Computed values

1. KCoO2 (space group P4/nmm), -1% biaxial strain in the (001) plane: DFT (PBEsol) (remark: not the ground state) mean atomic volume 14.0 Å3/atom; vs expt.: unstrained KCoO2 (P4/nmm): volume = 14.36 Å³/atom (diffraction)
2. InAlPSb (space group Pmm2): r2SCAN meta-GGA mean atomic volume 27.1 Å3/atom
3. CdPt5P (space group P4/mmm): DFT (PBEsol) mean atomic volume 15.4 Å3/atom
4. ZrPdSi2 (space group R-3m): DFT (PBEsol) mean atomic volume 15.9 Å3/atom